DFT-r2SCAN predicts that a Ge2 Ni2 Pd4 Si1(010) slab [Amm2] (t_film = 5.4 Å) has an average nearest-neighbor distance of 2.389 angstrom, a geometric slab thickness excluding atomic radii of 4.103 angstrom and a closest atom–atom distance of 2.304 angstrom.
DFT-PBEsol predicts that a neutral Ag vacancy (3-fold site) in Ag3PtF7 [Cm] (33-atom cell) has a cell spin magnetic moment of 0.931 Bohr magnetons and a maximum spin magnetic moment on a single atom of 0.195 Bohr magnetons.
DFT-PBEsol gives Co2 La1 Y1 [Amm2] a V/N of 20.1 Å³/atom.
DFT-HSE06 gives a Ga1 Hf2 Zn2(110) slab [Cmmm] (t_film = 4.0 Å) (remark: doubtful) a WF of 4.12 eV.
SCAN predicts that a neutral Ga vacancy (next to 2 As and 2 Sb) in Ga4PAs2Sb [P-4m2] (32-atom cell, from the pure elements) (remark: doubtful: it includes the strain energy of another functional's geometry) has a formation energy E_f of 2.18 eV.
r²SCAN+SOC gives Zr substituting for La in SrLaY2Co [P2/m] (1 in 6) (remark: doubtful: it includes the strain energy of another functional's geometry) a ΔE_sub of 0.55 eV.
DFT-HSE06 gives the (110) surface of Sc2Zr2O7 [C2/m] (10.6 Å film) (remark: doubtful: the reference from which the result counts may be unsound) a specific surface energy of 0.78 J/m2.
r²SCAN+SOC gives a neutral copper monovacancy (V(Cu)) in Ba2 Cu1 Ge1 Si2 [Fmmm] (24-atom simulation cell, with respect to the elemental phases) (remark: doubtful: it includes the strain energy of another functional's geometry) a formation energy E_f of 1.05 eV.
r²SCAN+SOC predicts that a lead atom occupying a tin lattice site (Pb(Sn)) in Cu1 S4 Sb1 Sn1 [Imma] (1 out of 4) has a ΔE_sub of 0.62 eV.
MACE-MPA-0 (machine-learned potential) gives a gallium atom occupying a germanium lattice site (Ga(Ge)) in Ag2 Ba1 Ge1 Se4 [I222] (1 out of 4) a ΔE_sub of -0.67 eV.
PET-MAD-S 1.6 (machine-learned potential) gives a Cu1 Ga1 V2(010) slab [P21/m] (t_film = 9.4 Å) a specific surface energy of 2.07 J/m2.
DFT-r2SCAN gives a neutral palladium monovacancy (V(Pd)) (site 2 of 3) in Ca1 Cu6 Pd6 [C2/m] (26-atom simulation cell, with respect to the elemental phases) a formation energy E_f of 1.44 eV.
DFT-r2SCAN gives Al1 Mo1 Nb2 [Fm-3m] a lattice constant a of 6.450 angstrom, a calculated density of 7.644 g/cc, an average nearest-neighbor distance of 2.793 angstrom and an average distance from Al to its 8 nearest neighbors of 2.793 angstrom.
DFT-PBEsol gives a Pd1 V2(100) slab [P4/nmm] (t_film = 7.4 Å) a net magnetization of 0.25 μ_B/atom.
PET-OMat-S (machine-learned potential) predicts that Cu4 Si2 Y3 [C2/m] has a lowest zone-centre optic mode frequency (negative when imaginary) of 52.56 cm-1.
DFT-PBEsol predicts that an Al4 Co1 Rh5(110) slab [P4/mmm] (t_film = 8.3 Å) has an average nearest-neighbor distance of 2.512 angstrom, a geometric slab thickness excluding atomic radii of 6.476 angstrom and a closest atom–atom distance of 2.466 angstrom.
DFT-r2SCAN gives a neutral palladium monovacancy (V(Pd)) in As1 Pd1 Ru1 [F-43m] (48-atom simulation cell, with respect to the elemental phases) a formation energy E_f of 1.04 eV.
r²SCAN+rVV10 gives the (100) surface of BeCd3S4 [I-42m] (8.4 Å film) an ionization potential of 6.32 eV.
HSEsol predicts that Heusler Co2MnGa [Fm-3m] has a net magnetization of 1.53 μ_B/atom. Experimentally, Co2MnGa (Fm-3m) has a saturation moment per atom of 1.012 μB (L21 full Heusler (Cu2MnAl type), magnetometry).
r²SCAN+D3(BJ)-ATM gives a calcium atom occupying a sodium lattice site (Ca(Na)) in Bi2 La1 Li2 Na1 [C2/m] (1 out of 4) (remark: doubtful) a cell spin magnetic moment of 0.332 Bohr magnetons and a maximum spin magnetic moment on a single atom of 0.044 Bohr magnetons.
HSEsol predicts that Au3 Pd3 V2 [Fmmm] has a D(E) averaged from about 0.4 eV below to about 0.4 eV above E_F of 0.239 states/eV per atom, a spin polarization ratio near the Fermi energy of 54.17 % and a maximum spin magnetic moment on a single atom of 2.509 Bohr magnetons.
DFT-HSE06 predicts that a rhenium atom occupying a niobium lattice site (Re(Nb)) in L12 NbIr3 (1 out of 8) (remark: doubtful: it includes the strain energy of another functional's geometry) has a ΔE_sub of 2.83 eV.
HISS gives a sheet of Ge2STe [Pmc21] (2 layers) a m_e* of 0.57 mₑ.
AM05 predicts that the neutral yttrium self-interstitial (Y(i)) in Bi2 Sn1 Y4 [I-42d] (28-atom simulation cell, with respect to the elemental phases) (remark: doubtful: it includes the strain energy of another functional's geometry) has a formation energy E_f of 2.59 eV.
DFT-PBEsol predicts that a gold atom occupying a nickel lattice site (Au(Ni)) in wolframite-type NiMoO4 (1 out of 4) (remark: not the ground state; doubtful: the moment doesn't fit the electron count, so bands are partly filled on this k-mesh) has a cell spin magnetic moment of 5.64 Bohr magnetons and a maximum spin magnetic moment on a single atom of 1.466 Bohr magnetons.
DFT-PBEsol gives In2 Pd1 Y6 [P-62m] a D(E) averaged from about 0.4 eV below to about 0.4 eV above E_F of 1.358 states/eV per atom.
DFT-r2SCAN predicts that Ag7 Cu3 [Amm2] has a lattice constant a of 4.002 angstrom, a b lattice parameter of 4.007 angstrom, a c lattice constant of 19.43 angstrom, a calculated density of 10.08 g/cc, an average nearest-neighbor distance of 2.698 angstrom and a closest atom–atom distance of 2.563 angstrom.
DFT (LDA) gives an Al1 Au1 Nb1(100) slab [I4mm] (t_film = 8.9 Å) a D(E) averaged from about 0.2 eV below to about 0.2 eV above E_F of 0.590 states/eV per atom.
DFT-r2SCAN gives Hg5S3Se2 [C2] a lattice constant a of 13.47 angstrom, a b lattice parameter of 6.033 angstrom, a c lattice constant of 9.523 angstrom and an angle between the a and c axes of the conventional cell of 134.9 deg.
DFT-r2SCAN predicts that Re substituting for Ga in chalcopyrite AgGaSe2 [I-42d] (1 in 8) has a ΔE_sub of 3.56 eV.
DFT-PBEsol predicts that a Mg1 Rh1 Zn1 Zr1(110) slab [F-43m] (t_film = 4.5 Å) has a D(E) averaged from about 0.2 eV below to about 0.2 eV above E_F of 1.109 states/eV per atom.
HSEsol gives an aluminum atom occupying a zinc lattice site (Al(Zn)) in C1 La1 Zn1 [C2/m] (1 out of 8) a D(E) averaged from about 0.4 eV below to about 0.4 eV above E_F of 0.531 states/eV per atom.